DFT results

crystal  symmetry  case  method  remark  result  lab value
ordered SrHf$_{0.75}$Zr$_{0.25}$O$_{3}$  P$\bar{1}$, triclinic  N$_{O}$ center (site 6 of 6), 1/24 substitution  DFT (r2SCAN)  -  net spin moment of the cell 1 μB; largest spin moment on one atom 0.691 μB  -
CuGeO3  P21/c  -  r2SCAN+D3(BJ)  -  formation energy -1.34 eV per atom  -
NaCaLaF$_{6}$  P3, trigonal  neutral Va$_{F}$ center (next to 2 Ca, 8 F, 1 La and 1 Na), 27-atom simulation cell  DFT (r2SCAN)  -  net spin moment of the cell 1 μB; largest spin moment on one atom 0.105 μB  -
Hf2TaMoGe2  No. 26  -  BEEF-vdW  -  formation energy -0.57 eV per atom  -
KScS$_{2}$  R$\bar{3}$m, rhombohedral  (11$\bar{2}$0) slab, 3.8 Å thick  HISS  -  electron affinity 1.97 eV  -
InGaAlSb$_{3}$  Cm, monoclinic  neutral Va$_{Sb}$ center (next to 1 Al, 1 Ga and 2 In), 36 atoms per supercell, pure elements as reference  r2SCAN+rVV10  doubtful: it includes the strain energy of another functional's geometry  formation energy 2.80 eV  -
Sn$_{3}$Ge$_{3}$Se$_{5}$Te  P3m1, trigonal  neutral Va$_{Sn}$ center (site 1 of 3), 36 atoms per supercell, pure elements as reference  BLYP  doubtful: it includes the strain energy of another functional's geometry  formation energy -0.08 eV  -
MgPt3  Pm-3m  -  hybrid DFT (HSE06)  -  volume 15.0 Å³ per atom  MgPt3 (P4/mmm): volume = 14.00 Å³/atom (diffraction)
Cr4SnS8  F-43m  -  DFT (r2SCAN)  -  formation energy -0.92 eV per atom  -
Fe9Ge  C2/m  (010) surface, 4.0 Å film  HSE12s  doubtful: it includes the strain energy of another functional's geometry  surface energy 1.53 J/m²  -
NbCr$_{4}$Ga  F$\bar{4}$3m, cubic  -  BLYP+SOC  -  density of states within about 0.4 eV of the Fermi level 0.684 states/eV per atom  -
TaSn$_{2}$PtSe$_{8}$  Pm, monoclinic  2D sheet, N = 2 layers  DFT (LDA)  -  work function 5.51 eV  -